| Formula | Space group | System | Functional | Result | lab value |
|---|---|---|---|---|---|
| Sn2Pb3CGe4 | Imm2 | - | PET-OMAD-S (machine-learned potential) | bulk modulus K 50 GPa | - |
| NbW2C2N | P3m1 | +3% biaxial strain in the (0001) plane | DFT-PBEsol | density of states N(E) averaged over approximately E_F ± 0.2 eV 0.252 states/eV per atom | - |
| Ga8Zr | I4/mmm | - | PET-OMat-S (machine-learned potential) | mean atomic volume 18.3 A^3/atom | - |
| rutile MgF2 | P42/mnm | - | DFT-PBEsol | mean atomic volume 10.9 A^3/atom | volume 10.87 Å³/atom (diffraction) |
| CoAgCu2 | Pmm2 | +1.6% uniaxial strain along [001] | EAM (force field) | E(ε) − E(0) 0.860 meV per atom; uniaxial stress σ (positive in tension) 1.309 GPa | - |
| alpha-germanium nitride | - | 8 GPa | PET-MAD-S 1.6 (machine-learned potential) | mean atomic volume 11.9 A^3/atom | - |
| AlY3N4 | R-3m | - | DFT-PBEsol | Hill shear modulus 100.2 GPa; modulus of elasticity (Hill average) 253.9 GPa; second-order elastic constant C11 314.7 GPa; second-order elastic constant C12 131.4 GPa; second-order elastic constant C13 95.04 GPa | - |
| Cs2AgInBr3Cl3 | Cmmm | - | DFT-PBEsol | mean atomic volume 30.9 A^3/atom | - |
| Cu3Pt | C2/m | (100) plane strained biaxially by -0.75% | DFT-r2SCAN | first-shell Cu bond distance (max.) 2.712 Å; strain perpendicular to the (100) plane 0.630 % | - |
| Ru3MoTa2Si3 | Amm2 | - | DFT-r2SCAN | density of states N(E) averaged over approximately E_F ± 0.2 eV 0.592 states/eV per atom | - |
| MnPS3 | - | sheet, on the lattice of MnPSe3 | LDA (VWN) | largest atomic spin magnetic moment 3.901 μ_B | - |
| AlN | Fm-3m | - | DFT-HSE06 | calculated E_g (direct) 6.823 eV | AlN (F-43m): smallest direct gap 5.93 eV (film, spectroscopic ellipsometry) |